DFT results

Compound, Symmetry, Case, Functional, Remark, Result, measured
Cu1 O2 Tl1, R-3m, at 6 GPa, DFT (PBEsol), -, "near-Fermi-level density of states (DOS, window half-width ≈ 0.2 eV) 0.880 states/eV per atom; average Fermi velocity 2.477 10⁵ m/s; maximum local spin moment 0.001 Bohr magnetons", -
Cd2 Sb2 Te5, P-3m1, -, PET-OMat-S+D3(BJ) (machine-learned potential), -, C44 24.73 GPa; Poisson's ratio from the Hill-averaged bulk and shear moduli 0.309, -
double perovskite Ba2FeMoO6, Fm-3m, at 4 GPa, DFT (PBE), -, "near-Fermi-level density of states (DOS, window half-width ≈ 0.2 eV) 0.196 states/eV per atom; spin polarisation near the Fermi level -100 %; maximum local spin moment 3.565 Bohr magnetons", "Ba2FeMoO6 (Fm-3m) at ambient pressure: ordered moment 4.1 μB (for Fe, 10 K, neutron powder diffraction)"
Co4 Ir1 Si10, C2/m, -, RPBE, -, calculated band-gap energy 0.00 eV, -
AlB2-type CaSi2, -, -, r2SCAN meta-GGA, -, "near-Fermi-level density of states (DOS, window half-width ≈ 0.2 eV) 0.489 states/eV per atom; average Fermi velocity 7.019 10⁵ m/s; total-energy difference E − E_R-3m 96.18 meV/atom", -
HfMoS4, -, sheet, DFT (PBE), -, "near-Fermi-level density of states (DOS, window half-width ≈ 0.2 eV) 0.525 states/eV per atom", -
RuAl2, I4/mmm, -0.5% biaxial strain in the (001) plane, MACE-MPA-0 (machine-learned potential), -, cell volume per atom 13.7 Å³/atom, -
Al2 P1 Sb1, R3m, -, PBEsol+D3, -, calculated minimum direct band gap 0.383 eV, -
Ga2 Li2 S1 Se3, P3m1, -, r²SCAN+D4, -, formation energy from the elements -0.64 eV atom⁻¹, -
N4 Nb1 Zr3, Cmmm, -, DFT (PBEsol), without LO-TO splitting, top zone-centre optical mode 541 cm^-1, -
Rh2NiAgAl12, I4/mmm, -, DFT (PBEsol), -, "near-Fermi-level density of states (DOS, window half-width ≈ 0.4 eV) 0.360 states/eV per atom", -
Si2CGe, P3m1, at 4 GPa, rev-vdW-DF2, -, "near-Fermi-level density of states (DOS, window half-width ≈ 0.2 eV) 0.262 states/eV per atom; average Fermi velocity 6.092 10⁵ m/s", -
Ag2 Ge1 O4 Pb1, P-3m1, -, r2SCAN meta-GGA, -, cell volume per atom 15.2 Å³/atom, -
GaAlAs2, P3m1, -0.75% biaxial strain in the (0001) plane, DFT (PBEsol), -, perpendicular strain ε⊥ along the (0001) normal 0.352 %, -
Co1 Ir1 Si2, P2_1, +1.2% biaxial strain in the (001) plane, MACE-MPA-0+D3(BJ) (machine-learned potential), -, E_strain 4.059 meV/atom; half-trace of the in-plane stress tensor (compression negative) 4.489 GPa, -
Sn3GeSi3, Cm, -, DFT-LDA, doubtful: the gap is so narrow that the bands may be crossed or inverted, calculated band-gap energy 0.09 eV, -